## CoIBr [No. 156]
r2SCAN+U+rVV10 results
largest atom-resolved magnetic moment: 2.64 μ_B
magnetisation μ$_{0M}$: 0.00 T
magnetic energy difference ΔE = E$_{other}$ − E$_{FM}$ (lowest-energy other order): -3 meV per magnetic atom

## BaNi2(AsO4)2 [R-3]
r2SCAN+U results
largest atom-resolved magnetic moment: 1.71 μ_B
magnetisation μ$_{0M}$: 0.00 T
magnetic energy difference ΔE = E$_{other}$ − E$_{FM}$ (lowest-energy other order): -4 meV per magnetic atom
measured: ordered moment = 2 μB (for Ni, 4.2 K, neutron diffraction)